First-principles data

La3LuO in Pm-3m was studied in r2SCAN meta-GGA, where its magnetic moment equals 0.00 μ_B/atom.
CsGaGe5AsTe in Amm2 was studied in r2SCAN meta-GGA, where its density equals 5.16 g/cm3, its atomisation energy per atom equals 3.34 eV/atom and its density of states at the Fermi level equals 0.186 per eV per atom.
Nb2IrPtSn2 in R3m was studied in DFT-LDA, where its volume per atom equals 19.5 Å^3/atom.
Ba2OTe in P4/nmm was studied in r2SCAN meta-GGA, where its volume per atom equals 32.4 Å^3/atom. Experimentally, it has a volume of 31.49 Å³/atom (200 K, diffraction).
Within HSE06 hybrid DFT, α-gallium sesquioxide in R-3c is found to have a calculated energy band gap of 4.63 eV. As measured, Ga2O3 (R-3c) has a band gap of 5.1 eV (α, corundum).
Within r2SCAN+rVV10, LiInI in C2/m is found to have a volume per atom of 28.7 Å^3/atom.
NiGe in P4/nmm was studied in r2SCAN meta-GGA, where its magnetic moment equals 0.00 μ_B/atom.
lithium metaantimonate (LiSbO3) in R3c was studied in r2SCAN with spin-orbit coupling, where its r2SCAN spin splitting at the valence band maximum equals 1 meV, its CBM spin splitting (r2SCAN) equals 0.000 meV, its CBM Rashba splitting parameter calculated with r²SCAN equals 0.01 eV Å and its valley splitting energy at the top of the valence band with the r2SCAN meta-GGA equals 1 meV.
RbPdPb in P21/m was studied in GGA-PBEsol, where its formation energy per atom equals -0.23 eV/atom.
Within r2SCAN meta-GGA, pyrite-type platinum dinitride (remark: without LO-TO splitting) is found to have a highest phonon wavenumber at q = 0 (without LO–TO splitting) of 905 cm^-1. Experiment gives PtN2 (Pa-3) a highest zone-centre phonon of 892 cm⁻¹ (Raman).
caesium hexachloromolybdate(IV) (Cs2MoCl6) in I4/mmm was studied in r2SCAN+rVV10, where its largest atomic magnetic moment equals 1.35 Bohr magnetons, its magnetization equals 0.00 T and its energy of the lowest non-ferromagnetic order relative to the ferromagnetic state equals -4 meV per magnetic atom.
TcOsAl2 in P4/mmm was studied in phonons alone in r2SCAN, at 300 K, where its electron mean free path λ at 300 K (r2SCAN) equals 8.8 nm.
Ba6CdSn3Nb2O18 in I4mm was studied in r2SCAN, without spin-orbit coupling, where its electron effective mass equals 0.49 m_e.
lead metagermanate (PbGeO3) in R-3 was studied in r2SCAN meta-GGA, where its electronic contribution to the dielectric constant from r2SCAN equals 4.03.
Within AMSET (r2SCAN's bands fitted to HSE06's, with spin-orbit coupling), Pb2TeI2 in R-3m (temperature: 300, bands: hse06, carriers: holes, doping: 19) is found to have a Seebeck coefficient calculated with AMSET at 300 K and a hole concentration of 10¹⁹ cm⁻³ of 143 μV/K.
Within GGA-PBEsol, ScTiRuB2 in Pmc21 is found to have a magnetic moment of 0.00 μ_B/atom.